DFT results

Ca3 Se2 Te1 (P-3m1)
functional: SOGGA
θD^el: 301.6 K

Ni1 Pd7 (Fm-3m)
functional: EAM (force field)
bulk elastic modulus: 192 GPa

Mn2 Ru1 Si1 (F-43m)
functional: r2SCAN
remark: doubtful: the run may have ended in a false, metastable or unconverged electronic or spin state
average DOS within approximately ±0.2 eV of the Fermi level: 0.615 states/eV per atom
average Fermi velocity: 3.148 10⁵ m/s
spin polarization ratio near the Fermi energy: -34.96 %
largest on-site spin moment: 3.776 μ_B

half-Heusler TiPtGe, pressure: 6 GPa
functional: HSE06
calculated bandgap energy: 1.71 eV

MgSnAs2 (Pna21)
functional: r2SCAN+D3(BJ)
formation energy per atom: -0.40 eV/atom

Al1 In2 La3 (P-3m1)
functional: optPBE-vdW
formation energy per atom: -0.48 eV/atom

β-W-type Nb3In, biaxial ε∥ = -0.5%, (110) plane
functional: r2SCAN+SOC
average DOS within approximately ±0.2 eV of the Fermi level: 1.431 states/eV per atom
energy difference ΔE with respect to the unstrained lattice: -0.198 meV atom⁻¹
mean biaxial stress (tension positive): 0.484 GPa

As7 Ga1 In6 (R3m)
functional: PBEsol
lowest optical phonon frequency at Γ (imaginary shown as negative): 24.80 cm-1
lattice thermal conductivity (κxx + κyy + κzz)/3 at 300 K: 14.25 W/m·K
in-plane (⊥ c) lattice thermal conductivity at 300 K: 14.78 W/m·K
c-axis lattice thermal conductivity at 300 K: 13.18 W/m·K
average κL at 300 K (isotopically pure): 14.28 W/m·K

Ba3 Ga3 Ge2 O14 Sb1 (P321)
functional: PBEsol
electron band mass: 0.37 m_e

Co1 In2 Y1 (Cmcm)
functional: r2SCAN
average volume per atom: 20.5 Å³/atom

Ag1 Al1 Cu1 Sc1 (F-43m)
functional: HSE06
average volume per atom: 16.5 Å³/atom

Lu1 Na1 O6 Sb2 (R3)
functional: r2SCAN
remark: doubtful: two programs disagree under PBEsol
c: 16.34 angstrom
Sb-site bond length averaged over the 6 nearest neighbours: 2.254 angstrom

LaYCN2O2 (P3m1), at 15 GPa
functional: PBEsol
average volume per atom: 13.5 Å³/atom

Nb2InB2 (Cmmm)
functional: AM05
formation energy per atom: -0.45 eV/atom

Ba1 Cu2 P2 Zn1 (P-3m1)
functional: r2SCAN+SOC
average DOS within approximately ±0.2 eV of the Fermi level: 0.071 states/eV per atom

Be4 Cd1 Se8 Zn3 (P3m1)
functional: PET-MAD-S 1.6 (machine-learned potential)
average volume per atom: 20.6 Å³/atom

Hg1 O1 (P6_3mc), using the CdO cell parameters
functional: r2SCAN
nearest-neighbor distance averaged over all atoms: 2.170 angstrom
Hg-site bond length averaged over the 4 nearest neighbours: 2.203 angstrom

O4 Si1 Zn2 (I-42d)
functional: PBEsol
formation energy per atom: -2.10 eV/atom
experiment: O4 Si1 Zn2 (R-3): formation enthalpy -1636.7 kJ/mol (298 K)

K2YO6Br (Fm-3m)
functional: BLYP
polycrystalline P-wave velocity: 6.795 km s⁻¹
transverse wave speed cT in a polycrystalline solid: 4.063 km s⁻¹
θD^el: 556.3 K

palmierite-type Sr3V2O8, biaxial ε∥ = -1.5%, (10-10) plane
functional: r2SCAN+SOC
average volume per atom: 13.8 Å³/atom
experiment: unstrained Sr3V2O8 (R-3m): volume 14.10 Å³/atom (diffraction)

Cu2CaSnSe3S (Cm)
functional: PBEsol
formation energy per atom: -0.65 eV/atom

Te1 Zr1 (P4/nmm)
functional: LDA
average DOS within approximately ±0.4 eV of the Fermi level: 0.664 states/eV per atom

InAu2Al (P4/mmm)
functional: HSE06
average volume per atom: 18.4 Å³/atom

Ga4 N1 P2 Sb1 (P3m1), +1% uniaxial strain parallel to [1-100]
functional: r2SCAN
strain averaged over the two transverse directions: -0.332 %

La2 O5 Ti1 (Cmcm)
functional: r2SCAN
formation energy per atom: -3.48 eV/atom

chalcopyrite CdSiP2, +3.6% uniaxial strain parallel to [110]
functional: PBEsol
remark: without LO-TO splitting
highest-frequency Γ mode without LO–TO splitting: 472 cm-1

Ga3 P1 Sb2 (P3m1)
functional: LDA
average DOS within approximately ±0.2 eV of the Fermi level: 0.047 states/eV per atom

Y4Ga2N (I4/mmm)
functional: r2SCAN
average volume per atom: 23.3 Å³/atom

Ca4CdTe5 (I4/mmm)
functional: PBEsol
elastic stiffness coefficient c13: 17.89 GPa
elastic stiffness coefficient c33: 91.67 GPa
elastic stiffness coefficient c44: 17.80 GPa
Poisson's ratio from the Hill-averaged bulk and shear moduli: 0.257
polycrystalline P-wave velocity: 3.893 km s⁻¹
transverse wave speed cT in a polycrystalline solid: 2.227 km s⁻¹

Ca2 Ni1 Pd1 Zn1 (Imm2), pressure: 5 GPa
functional: r2SCAN
lowest optical phonon frequency at Γ (imaginary shown as negative): 108.2 cm-1

Mg2 O3 Zn1 (P4/nmm), -1.5% uniaxial strain parallel to [100]
functional: r2SCAN
average volume per atom: 9.4 Å³/atom

Cd2Mg2S3Se (Pmm2), at 2 GPa
functional: r2SCAN
calculated bandgap energy: 2.41 eV